AM05 run on Nb3Sb (Pm-3n, No. 223), biaxially strained by -2.4% in the (001) plane finished: volume = 17.5 Å³/atom; vs measured: unstrained Nb3Sb (Pm-3n): volume 18.19 Å³/atom (diffraction)
GGA-PBE run on NaFeO2 (C2/m, No. 12), biaxially strained by +1.6% in the (100) plane finished: volume = 11.1 Å³/atom; vs measured: unstrained NaFeO2 (Pna21): volume 13.60 Å³/atom (diffraction)
GGA-PBE run on perovskite BaSnO3, biaxially strained by -1.2% in the (110) plane finished: volume = 14.3 Å³/atom; vs measured: unstrained BaSnO3 (Pm-3m): volume 13.87 Å³/atom (diffraction)
GGA-PBE run on Sn3Ge3As8 (R-3m), at 0.5 GPa finished: volume = 25.2 Å³/atom
GGA-PBE run on Zn2As2O7 (C2/m, No. 12), biaxially strained by -2.4% in the (010) plane finished: volume = 12.3 Å³/atom; vs measured: unstrained Zn2As2O7 (C2/c): volume 12.13 Å³/atom (240 K, diffraction)
r2SCAN meta-GGA run on GeSn4S2Te3 (I4mm, No. 107), under an applied pressure of 1 GPa finished: volume = 28.2 Å³/atom
MACE-MPA-0+D3(BJ) (machine-learned potential) run on MgSnO2 (P4mm, No. 99) finished: volume = 17.1 Å³/atom
GGA-PBE run on In2NAs (P3m1, No. 156), biaxially strained by +1% in the (0001) plane finished: volume = 22.6 Å³/atom
GGA-PBEsol run on PbAl2SnO6 (I-42m, No. 121) finished: volume = 10.5 Å³/atom
GGA-PBEsol run on WZ AlAs finished: volume = 23.0 Å³/atom; vs measured: AlAs (F-43m): volume 22.67 Å³/atom (diffraction)
r2SCAN meta-GGA run on K3TaV2O9 (P4/mmm, No. 123) finished: volume = 11.6 Å³/atom
EAM (force field) run on ZrMoCu6 (Pmm2, No. 25) finished: volume = 13.3 Å³/atom